First-principles data

neodymium gallate (NdGaO3) in No. 62 was studied in revTPSS (remark: without LO-TO splitting), where its top zone-centre optical mode equals 678 1/cm.
Within r2SCAN+D3, Ca3Ga3TaSi2O14 in P321 is found to have a C33 of 236 GPa, a C44 of 36.4 GPa and a C66 of 41.5 GPa. In experiments on it, the C33 is 218.3 GPa (4.2 K, ultrasonic pulse-echo), the C44 is 39.02 GPa (4.2 K, ultrasonic pulse-echo) and the C66 is 38.3 GPa (4.2 K, ultrasonic pulse-echo).
paraelectric antimony sulfoiodide was studied in r2SCAN+rVV10 (remark: of the electrons alone, at long wavelengths), where its index of refraction equals 3.02 and its optical birefringence equals 0.940. Experimentally, SbSI (phase not stated) has a refractive index of 2.7 (single crystal, least principal value, typical value).
Within PBE+U, DyFeO3 in Pnma (remark: 4f levels left out) is found to have a theoretical minimum direct band gap of 2.11 eV. As measured, DyFeO3 (Pnma) has a band gap of 2.1 eV (nanostructure).
double perovskite tricalcium tungstate was studied in RPBE, where its V/N equals 14 Å3/atom. In experiments on it, the volume is 12.91 Å³/atom (diffraction).
B2 HfRu in Pm-3m was studied in RPBE, where its E_form equals -0.8 eV atom⁻¹. Measurements on it find a formation enthalpy of -184 kJ/mol (by calorimetry).
barium copper sulfur fluoride (BaCuSF) in No. 129 was studied in BEEF-vdW, where its V/N equals 20 Å3/atom.
CaF2 in Fm-3m was studied in AM05, where its cell length a equals 5.448 angstrom. In the lab, it shows a = 5.45 Å.
Within QSGW, SrAl2O4 in P21 (on the r2SCAN structure) is found to have a theoretical minimum direct band gap of 9.09 eV. Experimentally, it has an optical gap of 6.5 eV (onset of fundamental absorption in VUV spectra).
Tl3CuNb2Se12 in No. 14 was studied in r2SCAN+D3 (remark: D3 may have made this false), where its theoretical E_gap equals 1.2 eV.
CuSiO3·H2O dioptase was studied in revPBE+D3, where its V/N equals 10 Å3/atom. Experiment gives it a volume of 9.99 Å³/atom (diffraction).
inverse Heusler Fe2CoGa was studied in LDA, where its E_form equals -0.1 eV atom⁻¹.
Within r2SCAN, cubic scandium fluoride is found to have an electronic contribution to the dielectric constant of 2.12.
Within r2SCAN0, calcite-type cobalt carbonate is found to have a cell length a of 4.637 angstrom and a cell length c of 14.842 angstrom. When it is measured, a = 4.658, c = 14.958 Å (calcite type (cobalticalcite), 299 K, X-ray diffraction).
alpha-BaZn2As2 was studied in SCAN, where its theoretical minimum direct band gap equals 0.46 eV.
Within r2SCAN, TiBe12 in I4/mmm is found to have a bulk modulus B of 129 GPa. When it is measured, the bulk modulus is 136 GPa (ceramic, ultrasonic velocity).